Computed values

[DFT-r2SCAN] LaTiPd2 (P4/mmm): mean atomic volume = 19.5 Å³ per atom
[DFT-PBEsol] intermetallic CoZn2 (#164): mean atomic volume = 12.4 Å³ per atom
[PET-MAD-S 1.6 (machine-learned potential)] cubic sodium tungstate: mean atomic volume = 13.3 Å³ per atom [expt.: volume 13.59 Å³/atom (298 K, diffraction)]
[r²SCAN+D3(BJ)] copper scandium chloride CuScCl4 (#82): mean atomic volume = 25.2 Å³ per atom
[optB88-vdW] intermetallic MgLaCu2Al (#119): mean atomic volume = 19.9 Å³ per atom
[DFT-HSE06] lanthanum oxide La4O (#221), -2.4% biaxial strain in the (110) plane: mean atomic volume = 27.6 Å³ per atom
[DFT-r2SCAN] cesium niobium fluoride Cs2NbF4 (#139): mean atomic volume = 20.0 Å³ per atom
[PET-OMAD-S (machine-learned potential)] AgAlSiS4 (#82): mean atomic volume = 20.6 Å³ per atom